First-principles data

formula & symmetry & system & method & remark & result & experiment \\
\hline
rutile GeO2 & P42/mnm & Ru substituting for Ge, 1 in 8 & r²SCAN+D3(BJ) & - & calculated widest gap near the Fermi level 1.135 eV; calculated gap between filled and empty levels 1.135 eV & undoped GeO2 (rutile, P42/mnm): band gap 4.68 eV (10 K, optical absorption) \\
Cs2Pt3Se4 & Fmmm & P substituting for Se, 1 in 16 & HSE06 hybrid DFT & - & calculated widest gap near the Fermi level 1.109 eV; calculated gap between filled and empty levels 0.979 eV; net spin moment of the cell 1 μB; largest spin moment on one atom 0.249 μB & - \\
GaS & R-3m & Ir substituting for S, 1 in 14 & HSE06 hybrid DFT & - & calculated widest gap near the Fermi level 1.839 eV; calculated gap between filled and empty levels 0.000 eV & GaS (3-layer polytype, R-3m): band gap 2.55 eV (film, room-temperature photoluminescence) \\
In$_{2}$Al$_{6}$P$_{5}$As$_{3}$ & P3m1, no. 156 & neutral In-on-P antisite (site 5 of 5), 48-atom simulation cell & r²SCAN+rVV10 & doubtful: the moment doesn't fit the electron count, so bands are partly filled on this k-mesh & calculated widest gap near the Fermi level 0.626 eV; calculated gap between filled and empty levels 0.000 eV & - \\
MgMoN2 & P63/mmc & Ca substituting for Mg, 1 in 8 & DD-r²SCANH & - & calculated widest gap near the Fermi level 1.110 eV; calculated gap between filled and empty levels 1.110 eV & - \\
AsS$_{2}$ & P2$_{1}$, no. 4 & Ni atom occupying a S lattice site (site 4 of 8), 1-in-16 replacement & HSE06 hybrid DFT & - & calculated widest gap near the Fermi level 1.789 eV; calculated gap between filled and empty levels 1.789 eV & - \\
Rb2SnZn2Te4 & P-1 & neutral Te vacancy (3-fold site), 27-atom cell & DD-PBE0+SOC & - & calculated widest gap near the Fermi level 0.831 eV; calculated gap between filled and empty levels 0.831 eV & - \\
BeHgGeSe$_{4}$ & I$\bar{4}$, no. 82 & Sb atom occupying a Ge lattice site, 1-in-5 replacement & MS-B86bl & - & calculated widest gap near the Fermi level 0.741 eV; calculated gap between filled and empty levels 0.000 eV & - \\
W4STe7 & P1 & Mo substituting for W (site 1 of 4), 1 in 8 & DD-PBE0 & - & calculated widest gap near the Fermi level 0.868 eV; calculated gap between filled and empty levels 0.868 eV & - \\
GeS$_{2}$ & I$\bar{4}$2d, no. 122 & Bi atom occupying a S lattice site, 1-in-20 replacement & r²SCAN+D3(BJ) & - & calculated widest gap near the Fermi level 0.837 eV; calculated gap between filled and empty levels 0.837 eV & undoped GeS2 (phase not stated): band gap 3.4 eV \\
Ag$_{2}$SnSTe$_{2}$ & Cm, no. 8 & - & revPBE0 & doubtful: the k-points may have missed a band edge, or a crossing of bands & calculated widest gap near the Fermi level 1.392 eV; calculated gap between filled and empty levels 1.392 eV & - \\
Cd$_{3}$Zn$_{5}$O$_{8}$ & P3m1, no. 156 & - & HISS & - & calculated widest gap near the Fermi level 1.886 eV; calculated gap between filled and empty levels 1.886 eV & - \\
LaBiTe & P4/nmm & - & M06-2X & doubtful & calculated widest gap near the Fermi level 2.356 eV; calculated gap between filled and empty levels 2.356 eV & - \\
BaSrSn$_{2}$Se$_{4}$ & P2/m, no. 10 & - & DD-r²SCANH & - & calculated widest gap near the Fermi level 1.787 eV; calculated gap between filled and empty levels 1.787 eV & - \\
Na3InCl6 & R-3 & - & HSE06 hybrid DFT & - & calculated widest gap near the Fermi level 5.130 eV; calculated gap between filled and empty levels 5.130 eV & - \\
ZrGe$_{2}$Si$_{3}$N$_{8}$ & Cc, no. 9 & neutral Si-on-Ge antisite (site 1 of 2), 28-atom simulation cell & HSE06 hybrid DFT & - & calculated widest gap near the Fermi level 4.394 eV; calculated gap between filled and empty levels 4.394 eV & - \\
Ga$_{3}$Al$_{4}$N$_{7}$ & Cm, no. 8 & Zn atom occupying a Ga lattice site (site 1 of 3), 1-in-6 replacement & HLE17 & - & calculated widest gap near the Fermi level 3.233 eV; calculated gap between filled and empty levels 0.000 eV & - \\
TiS$_{3}$ & P2$_{1}$/m, no. 11 & - & vdW-DF-cx & - & calculated widest gap near the Fermi level 0.233 eV; calculated gap between filled and empty levels 0.233 eV & band gap 1.0 eV \\
RbO$_{4}$Br & Pnma, no. 62 & - & DD-RSH-CAM & - & calculated widest gap near the Fermi level 9.835 eV; calculated gap between filled and empty levels 9.835 eV & - \\
In$_{2}$Al$_{5}$P$_{2}$As$_{5}$ & Cm, no. 8 & neutral P-site vacancy (next to 4 Al), 42-atom simulation cell & DFT (PBEsol) & - & calculated widest gap near the Fermi level 0.317 eV; calculated gap between filled and empty levels 0.000 eV & - \\
MgZn$_{2}$O$_{3}$ & C222$_{1}$, no. 20 & - & TPSSh & - & calculated widest gap near the Fermi level 2.503 eV; calculated gap between filled and empty levels 2.503 eV & MgZn2O3 (alloy, P63mc): band gap 3.99 eV (film, optical transmission) \\
Si$_{5}$C$_{3}$ & I$\bar{4}$2m, no. 121 & Sb atom occupying a Si lattice site (4-fold site), 10% Sb-doped & HSE06 hybrid DFT & doubtful: the result may owe much to the strain of another method's geometry & calculated widest gap near the Fermi level 0.207 eV & - \\
In3Ga3Al2As8 & R3m & neutral In-on-Ga antisite (site 1 of 3), 64-atom cell & HSE06 hybrid DFT & - & calculated widest gap near the Fermi level 0.805 eV; calculated gap between filled and empty levels 0.805 eV & - \\
pyrite-type GeN$_{2}$ & - & - & evGW0@r²SCAN & - & calculated widest gap near the Fermi level 3.978 eV; calculated gap between filled and empty levels 3.978 eV & - \\
SeS$_{2}$ & P1, no. 1 & In atom occupying a Se lattice site (site 1 of 2), 1-in-12 replacement & r²SCAN+D3(BJ) & - & calculated widest gap near the Fermi level 0.733 eV; calculated gap between filled and empty levels 0.235 eV & - \\
Ge$_{2}$Sb$_{4}$STe$_{7}$ & Cm, no. 8 & neutral interstitial H atom, 42-atom simulation cell & HSE06 hybrid DFT & - & calculated widest gap near the Fermi level 0.277 eV; calculated gap between filled and empty levels 0.000 eV & - \\
tetragonal PbTiO$_{3}$ & - & Pt atom occupying a Ti lattice site, 1-in-6 replacement & HSE06 hybrid DFT & - & calculated widest gap near the Fermi level 3.297 eV; calculated gap between filled and empty levels 3.297 eV & - \\
As2S5 & Fdd2 & - & PBE0 & - & calculated widest gap near the Fermi level 3.810 eV; calculated gap between filled and empty levels 3.810 eV & As2S5 (amorphous): optical gap 2.2 eV (optical absorption edge) \\
HfSi2C3 & Imm2 & - & DD-r²SCANH & - & calculated widest gap near the Fermi level 1.304 eV; calculated gap between filled and empty levels 1.304 eV & - \\
BaAl & R-3m & - & HSE06 hybrid DFT & doubtful & calculated widest gap near the Fermi level 0.347 eV; calculated gap between filled and empty levels 0.347 eV & - \\
WMo$_{3}$S$_{4}$Se$_{4}$ & Pmm2, no. 25 & neutral Se-on-Mo antisite (site 1 of 3), 24-atom simulation cell & r²SCAN50 & doubtful & calculated widest gap near the Fermi level 2.140 eV; calculated gap between filled and empty levels 2.140 eV & - \\
HfZr$_{3}$Se$_{8}$ & R$\bar{3}$m, no. 166 & neutral Hf-on-Zr antisite, 24-atom simulation cell & HSE06+D3(BJ) & - & calculated widest gap near the Fermi level 0.917 eV; calculated gap between filled and empty levels 0.917 eV & - \\